* Cr4InLiS8 (space group F-43m, no. 216): r2SCAN+U computed bandgap energy 1.27 eV
* Ho3Cu3Sb4 (space group I-43d): HSE06 hybrid DFT (remark: 4f levels left out) computed bandgap energy 0.63 eV
* InNi3 (space group P63/mmc, no. 194): r2SCAN meta-GGA computed bandgap energy 0.00 eV; vs experiment: band gap = 0 eV (a metal, no gap)
* GaLiSe2 (space group I-42d, no. 122): HSE06 hybrid DFT computed bandgap energy 3.24 eV; vs experiment: band gap = 3.4 eV (powder, optical band gap)
* Ni2CrSe4 (space group Cm): r2SCAN meta-GGA computed bandgap energy 0.00 eV
* KBa2Nb3O9 (space group P-3m1): r2SCAN meta-GGA computed bandgap energy 0.00 eV
* BiSbTe3 (space group R3m): HSE06 hybrid DFT computed bandgap energy 0.64 eV
* Y3AlO6 (space group Cmc21): DD-r2SCANH with spin-orbit coupling computed bandgap energy 7.38 eV
* As2BaS4 (space group Cc, no. 9): DD-RSH-CAM with spin-orbit coupling computed bandgap energy 3.30 eV
* Be8PdS16Zn7 (space group P1, no. 1): HSE06 hybrid DFT computed bandgap energy 1.40 eV
* Rb2Sb2Se6Sn (space group P-3, no. 147): G0W0 with spin-orbit coupling computed bandgap energy 1.47 eV
* CaPtGe2 (space group Immm): r2SCAN meta-GGA computed bandgap energy 0.00 eV
* InMg2N4P (space group Pmn21, no. 31): G0W0 with spin-orbit coupling computed bandgap energy 3.63 eV
* Be2N2Sr (space group I4/mcm, no. 140): HSE06 hybrid DFT computed bandgap energy 3.07 eV
* AlNbCl8 (space group Cmcm): an optimally tuned hybrid with spin-orbit coupling computed bandgap energy 5.24 eV
* corundum-type Mg4O9Ta2 (space group P-3c1, no. 165): DD-r2SCANH with spin-orbit coupling computed bandgap energy 7.34 eV